MACE-MPA-0 (machine-learned potential) run on β-HGaO2 finished: volume per atom = 8 Å³ per atom [measured: HGaO2 (Pnma): volume = 8.22 Å³/atom (293 K, diffraction)]
PBEsol run on K3Na2Cl5 [Immm], (010) surface, 6.1 Å film finished: mean nearest-neighbor separation = 2.906 Å, film thickness t from the outermost nuclear positions = 3.616 Å, separation of the closest pair of atoms = 2.765 Å
LDA run on γ-TiAl [P4/mmm], Si substituting for Al, 1 in 16 (remark: doubtful: it includes the strain energy of another functional's geometry) finished: substitution energy E_sub = -0.6 eV
PW91 run on Sn4S7Se [R3m], As substituting for S (site 2 of 3), 1 in 14 (remark: doubtful: the moment doesn't fit the electron count, so bands are partly filled on this k-mesh) finished: calculated energy of the lowest unoccupied state relative to the highest occupied state = 0.000 eV
rSCAN run on rhombohedral PdAu [R-3m] finished: Fermi velocity averaged over the Fermi surface = 5.668 10⁵ m/s
TPSS run on SnGeO4 [Cmmm], (100) surface, 12.9 Å film finished: electron affinity (EA) = 7.1 eV
PBE run on trigonal ordered Ga0.75Al0.25As [P3m1], (11-20)-oriented surface, film 10.0 angstroms in thickness (remark: doubtful: it includes the strain energy of another functional's geometry) finished: surface energy γ = 0.5 J/m2
PBEsol run on hexagonal Pt3Pd3Si2Ge [P-6] finished: enthalpy of formation = -0.7 eV/atom